* Zr₂Al₃C₄ (P6₃/mmc): DFT (PBE) shear modulus μ 150.3 GPa, Young's modulus of elasticity 357 GPa [experiment: Zr2Al3C4 (P63mc): shear modulus = 152 GPa (ceramic), Young's modulus = 362 GPa (ceramic)]
* MgCuGa (Imma): r2SCAN meta-GGA incompressibility 89 GPa
* CsCl-type zirconium cobalt: r2SCAN meta-GGA maximum local magnetic moment 1.50 Bohr magnetons, μ_0M 0.35 T, absolute value of the spin polarization at E_F 56 %, energy of the lowest non-ferromagnetic order relative to the ferromagnetic state 17 meV per magnetic atom
* aluminum metaphosphate (P3̄c1): r2SCAN+rVV10 atomic volume 12.2 Å3/atom [experiment: volume = 12.20 Å³/atom (293 K, diffraction)]
* Be₇BP₃ (R3m): r2SCAN+rVV10 heat of formation -0.18 eV per atom
* Hf₂O₂SeS (P2₁): DFT (PBE) volumetric mass density 8.61 g/cm³, formation energy with respect to competing phases 43 meV per atom, E_coh per atom 6.54 eV per atom
* Ni4SiSe2 (P21/m): r2SCAN+rVV10 atomic volume 14.6 Å3/atom
* trivanadium pentoxide (Cmc2₁): r2SCAN+U volumetric mass density 4.30 g/cm³ [experiment: V3O5 (Magnéli phase, P2/c): density = 4.76 g/cm³]
* ZrPd₃Si₃ (Cmcm): DFT (PBE) volumetric mass density 7.66 g/cm³, formation energy with respect to competing phases 4 meV per atom, E_coh per atom 5.17 eV per atom, density of states at the Fermi level 0.28 per eV per atom
* Mn₅Br₄Cl₈ (P1): r2SCAN+rVV10 heat of formation -1.37 eV per atom
* LiTlO₂ (I4₁/amd): r2SCAN meta-GGA heat of formation -1.24 eV per atom
* As3PO2S4 (P-1): r2SCAN+D4 calculated energy band gap 2.55 eV
* Dy₂GeTe (R3̄m): DFT (PBE) atomic volume 27.6 Å3/atom
* magnesium metavanadate (C2/m): r2SCAN meta-GGA atomic volume 25.6 Å3/atom
* La2PdGe6 (Cm): r2SCAN meta-GGA calculated energy band gap 0.00 eV
* Ba₂TbO₃I (P4/nmm): r2SCAN+rVV10 heat of formation -3.10 eV per atom
* Ti2SiB2 (P63/mmc): r2SCAN meta-GGA net magnetic moment μ 0.00 μ_B/atom
* KCr₂OF₅ (P4/mmm): r2SCAN+U net magnetic moment μ 0.00 μ_B/atom
* ZrGa2 (Cmmm): DFT (PBE) net magnetic moment μ 0.00 μ_B/atom
* NaNiF₄ (Cmc2₁): r2SCAN linear response, Monte Carlo Néel temperature from linear-response theory 91 K
* sodium metasilicate (Cmc2₁): HSE06 hybrid DFT calculated smallest valence-to-conduction band separation at the same k-point 5.99 eV, volumetric mass density 2.62 g/cm³, formation energy with respect to competing phases -54 meV per atom [experiment: density = 2.61 g/cm³ (298 K)]
* InReO₄F₂ (P1): G0W0 with the Bethe-Salpeter equation (from r2SCAN) (remark: estimated for the indirect exciton, with the direct one at 3.25 eV) calculated G0W0+BSE optical gap 3.06 eV
* ZrOs₂IrBe₂ (Cmmm): r2SCAN meta-GGA atomic volume 13.9 Å3/atom
* calcium monophosphide (P6̄2m): HSE06 hybrid DFT calculated energy band gap 1.00 eV